According to HSE06, TlBiP2S6 (P21) has a calculated least direct gap of 2.72 eV. In experiments on it, the optical gap is 1.81 eV (at 298 K, by diffuse reflectance).

At the r2SCAN0 level, BaClF (Pnma) shows a calculated least direct gap of 8.26 eV, a density of 4.72 g/cm³ and an energy above competing phases of 27 meV/atom. Experiment gives BaClF (tetragonal, P4/nmm) a density of 4.51 g/cm³ (291 K).

At the HSE06 level, NaPS3 (P21) shows a calculated least direct gap of 4.03 eV.

According to HSE06, Pb2TiSnO6 (R3m, no. 160) has a calculated least direct gap of 3.85 eV, a density of 8.66 g/cm³ and an energy above competing phases of 66 meV/atom.

At the HSE06 level, Cs2AgYBr6 (Fm-3m, no. 225) shows a calculated least direct gap of 4.90 eV, a density of 4.28 g/cm³ and an energy above competing phases of 1 meV/atom.

According to r2SCAN, Fe2UO6 (C2/m, no. 12) has a calculated least direct gap of 1.12 eV.

According to HSE06+D3, TlAgI2 (I4/mcm, no. 140) has a calculated least direct gap of 1.86 eV, a density of 7.43 g/cm³ and an energy above competing phases of -8 meV/atom.

According to r2SCAN0, RbB2F7 (Cm, no. 8) has a calculated least direct gap of 11.57 eV, a density of 2.51 g/cm³ and an energy above competing phases of 13 meV/atom.

According to r2SCAN+U, Ni9O10 (P-1, no. 2) has a calculated least direct gap of 0.47 eV.

According to HSE06, AgZn2InS4 (Pc) has a calculated least direct gap of 2.25 eV.

At the HSE06 level, Cs2CuInCl6 (I4/mmm) shows a calculated least direct gap of 1.34 eV.

At the r2SCAN+U level, Co2TcO4 (Imm2, no. 44) shows a calculated least direct gap of 1.47 eV.

According to HSE06, TlLuTe2 (P6_3/mmc, no. 194) has a calculated least direct gap of 2.35 eV.

At the HSE06 level, LiMg2AgC6 (P-1, no. 2) shows a calculated least direct gap of 3.98 eV.

At the HSE06 level, CsRbInGa2 (I4/mmm, no. 139) shows a calculated least direct gap of 0.46 eV.

According to HSE06, MnCuP (P4_222, no. 93) has a calculated least direct gap of 1.25 eV and a density of 5.33 g/cm³.

At the HSE06 level, zinc carbodiimide (I-4m2, no. 119) shows a calculated least direct gap of 4.99 eV.

According to HSE06, LaAgCdAs2 (P3m1) has a calculated least direct gap of 1.09 eV.

According to HSE06, Cs2NaAlF6 (Fm-3m, no. 225) has a calculated least direct gap of 9.27 eV.

According to HSE06, Li2ZnO2 (Pbcn, no. 60) has a calculated least direct gap of 4.36 eV.

According to PBE, antimony dioxide (Pmmn, no. 59) has a calculated least direct gap of 2.14 eV. In experiments on SbO2 (Pna21), the band gap is 3.26 eV (powder, UV-vis absorption at room temperature).

According to HSE06, CsKCaSi4 (P2_1/m, no. 11) has a calculated least direct gap of 2.20 eV.

At the HSE06 level, CsTlSn2Te6 (P1) shows a calculated least direct gap of 1.57 eV.

At the HSE06 level, Ba2YInTe5 (Cmc2_1, no. 36) shows a calculated least direct gap of 1.41 eV. Experimentally, Ba2YInTe5 (Cmc21) has a band gap of 1.36 eV (powder, diffuse reflectance).